Task: estimate the r²SCAN+rVV10 result for filled skutterudite EuOs4Sb12.
Answer: volume per atom 23.9 Å^3/atom

Q: What does DFT-LDA give for monoclinic Mo2S3 (P2_1/m)?
A: The volume per atom is 15.6 Å^3/atom.
As measured, it has a volume of 16.48 Å³/atom (diffraction).

Q: What does optB86b-vdW give for cubic Laves phase ZrV2?
A: The volume per atom is 16.2 Å^3/atom.
Measurements on ZrV2 (Fd-3m) find a volume of 17.09 Å³/atom (diffraction).

Task: estimate the DFT (PBEsol) result for monoclinic K2FeGe3Se8 (P2_1).
Answer: volume per atom 27.8 Å^3/atom
Experimentally, it has a volume of 28.22 Å³/atom (153 K, diffraction).

Task: estimate the optB86b-vdW result for orthorhombic Al2W3O12 (Pbcn).
Answer: volume per atom 15.5 Å^3/atom

Q: What does LAK give for spinel Si3N4?
A: The volume per atom is 8.3 Å^3/atom.
Experiment gives Si3N4 (P63/m) a volume of 10.40 Å³/atom (295 K, diffraction).

Task: estimate the DFT (PBEsol) result for wurtzite ZnS (P63mc).
Answer: volume per atom 19.3 Å^3/atom
Experimentally, it has a volume of 19.81 Å³/atom (diffraction).

Q: What does HSE06 hybrid DFT give for monoclinic Ga4SnS7 (Pc)?
A: The volume per atom is 23.8 Å^3/atom.
In experiments on it, the volume is 22.91 Å³/atom (293 K, diffraction).

Q: What does PBEsol, at 300 K with vibrations, on the crystal relaxed again in that give for body-centered cubic Li?
A: The volume per atom is 21.1 Å^3/atom.
When it is measured, the volume is 21.05 Å³/atom (20 K, diffraction).

Task: estimate the vdW-DF2 result for orthorhombic Li2SiO3 (Cmc2_1).
Answer: volume per atom 10.2 Å^3/atom
As measured, it has a volume of 9.84 Å³/atom (diffraction).

Task: estimate the PBE0 result for K2NiF4-type Sr2TiO4.
Answer: volume per atom 13.5 Å^3/atom
When it is measured, the volume is 13.58 Å³/atom (diffraction).

Task: estimate the r2SCAN meta-GGA result for orthorhombic NdGaO3 (Pnma).
Answer: volume per atom 11.6 Å^3/atom
In the lab, it shows a volume of 11.44 Å³/atom (diffraction).